First-principles data

Q: What does hybrid DFT (HSE06) give for CaMgO4 [P21/c]?
A: The calculated E_g is 5.9 eV.

Q: What does DFT-PBEsol give for tetragonal CsMg4SbAs2 [P4/mmm, #123] (+2% (100) biaxial strain)?
A: The atomic volume is 29 A^3/atom.

Task: estimate the PET-MAD-S 1.6 (machine-learned potential) result for monoclinic MgCu2SiSSe3 [Cm, #8] (-0.8% (001) biaxial strain).
Answer: atomic volume 21 A^3/atom

Task: estimate the GW (G0W0 from HSE06) result for La2ScAlO6 [C2/m].
Answer: calculated direct band gap 5.946 eV

Q: What does M05-2X give for rhombohedral PbNiC2O6 [R-3m, #166] (at 5 GPa)?
A: The max. atomic spin moment m_s is 1.810 μ_B.

Q: What does EAM (force field) give for orthorhombic Ag3Cu3Pt [Cmcm, #63] (+0.5% (100) biaxial strain)?
A: The atomic volume is 14 A^3/atom.

Task: estimate the DFT (r2SCAN) result for BaAl4 [I4/mmm] (-1.5% biaxial strain in the (001) plane).
Answer: atomic volume 23 A^3/atom

Q: What does DFT (r2SCAN) give for B2 TiIr?
A: The atomic volume is 15 A^3/atom.
In experiments on TiIr (P4/mmm), the volume is 15.21 Å³/atom (diffraction).

Q: What does MS1 give for AuCu4Mg3Zn [Fmm2] (remark: doubtful: it includes the strain energy of another functional's geometry)?
A: The E_f is -0.2 eV per atom.

Task: estimate the DFT (r2SCAN) result for monoclinic Sr2MnO3 [C2/c, #15] (-1% (001) biaxial strain) (remark: not the ground state).
Answer: net magnetization 0.8 μ_B/atom

Q: What does DFT-PBEsol give for rhombohedral SrOsF6 [R-3, #148] (using the BaOsF6 cell parameters)?
A: The mean distance to the closest neighbouring atom is 2.054 angstrom.

Q: What does hybrid DFT (HSE06) give for TiAgGe2 [P4/nmm] (on the lattice of HfAgGe2)?
A: The electronic density of states near the Fermi level (within about 0.2 eV) is 0.467 states/eV per atom, the Hill shear modulus is 43.73 GPa, the Young's modulus E in the Hill approximation is 110.8 GPa, the elastic stiffness coefficient c11 is 134.0 GPa, the elastic stiffness coefficient c12 is 76.46 GPa and the elastic stiffness coefficient c13 is 47.04 GPa.

Q: What does vdW-DF3-opt2 give for orthorhombic InGaNSb [Pmmm, #47]?
A: The electronic density of states near the Fermi level (within about 0.2 eV) is 0.571 states/eV per atom and the mean Fermi velocity ⟨v_F⟩ is 6.309 10⁵ m/s.

Q: What does rev-vdW-DF2 give for tetragonal CuPbOS [P4/nmm, #129] (remark: doubtful: the average over energy may be far from the value at the Fermi level itself, and can even change the other way)?
A: The electronic density of states near the Fermi level (within about 0.2 eV) is 0.535 states/eV per atom.

Task: estimate the r²SCAN+D3(BJ) result for Al3B3N4As2 [Amm2].
Answer: calculated E_g 0.0 eV

Task: estimate the SCAN result for Zr2AgGa3 [R-3m].
Answer: electronic density of states near the Fermi level (within about 0.2 eV) 0.515 states/eV per atom

Task: estimate the PET-MAD-S 1.6 (machine-learned potential) result for tetragonal Zr3ZnIn2 [P4/mmm, #123].
Answer: B_0 88 GPa

Task: estimate the hybrid DFT (HSE06) result for rhombohedral Zr2GaB [R-3m, #166] (+1% equibiaxial strain in (11-20), other strain components zero).
Answer: electronic density of states near the Fermi level (within about 0.2 eV) 0.432 states/eV per atom and mean Fermi velocity ⟨v_F⟩ 4.891 10⁵ m/s

Task: estimate the DFT (r2SCAN) result for tetragonal LuCoGe3 [I4mm, #107].
Answer: calculated E_g 0.0 eV

Task: estimate the PBE0 result for rhombohedral MgHg5S6 [R32, #155].
Answer: calculated E_g 1.7 eV

Task: estimate the DFT (r2SCAN) result for rhombohedral Co6Al [R-3, #148] (at 6 GPa).
Answer: cell parameter a 10.41 angstrom, unit cell dimension c 2.451 angstrom, theoretical density 8.248 g cm⁻³, mean distance to the closest neighbouring atom 2.398 angstrom, d_min(Co–first shell) 2.391 angstrom and maximum first-shell bond length around cobalt 2.860 angstrom

Task: estimate the hybrid DFT (HSE06) result for hexagonal In2PbC [P6_3/mmc, #194].
Answer: electronic density of states near the Fermi level (within about 0.2 eV) 0.218 states/eV per atom

Task: estimate the DFT (r2SCAN) result for a nanosheet of CrSe2 (remark: not the ground state).
Answer: minimum optical phonon frequency ω_min at the Γ point (imaginary modes negative) 138.4 cm^-1

Task: estimate the DFT-PBEsol result for tetragonal CsRbPtCl4Br2 [I-4m2, #119] (remark: doubtful).
Answer: direction-averaged hole mass m_h (harmonic mean) 2.510 m₀